First-principles data

We ran AM05 on CdMnO2 [#166] (+1.2% isotropic strain within the (0001) plane) and found that its average Fermi velocity is 2.450 10⁵ m/s and its maximum site-projected spin moment is 4.131 Bohr magnetons.

When HfZrO4 [Cmmm] (at 12 GPa) is calculated with DFT-PBEsol, the maximum distance from O to its first-shell neighbors is 2.067 angstrom and the ΔV/V is -4.858 %.

We ran SevenNet-l3i5 (machine-learned potential) on VMoN2 [#164] (+3% [0001] uniaxial strain) and found that its elastic strain energy is 18.45 meV atom⁻¹ and its uniaxial stress σ (positive in tension) is 20.40 GPa.

When zinc blende LiBr is calculated with DFT-r2SCAN, the G_VRH is 7.03 GPa, the VRH-averaged elastic modulus E is 18.96 GPa, the energy relative to the rock-salt phase is 2.29 meV atom⁻¹, the Hill-averaged Poisson ratio is 0.348 and the longitudinal wave velocity of the polycrystalline aggregate is 3.253 km s⁻¹. Experiment gives LiBr (Fm-3m) a Poisson's ratio of 0.256 (298 K, isotropic value quoted from compiled elastic data) and a longitudinal speed of sound of 3.62 km/s (298 K). Experiment gives LiBr (NaCl structure, Fm-3m) a Young's modulus of 37.67 GPa (polycrystal, 298 K, Voigt-Reuss-Hill average of single-crystal constants, from single-crystal elastic constants). Experiment gives LiBr (rock salt, Fm-3m) a shear modulus of 14.7 GPa (300 K, Hill average of single-crystal elastic constants, ultrasonic pulse).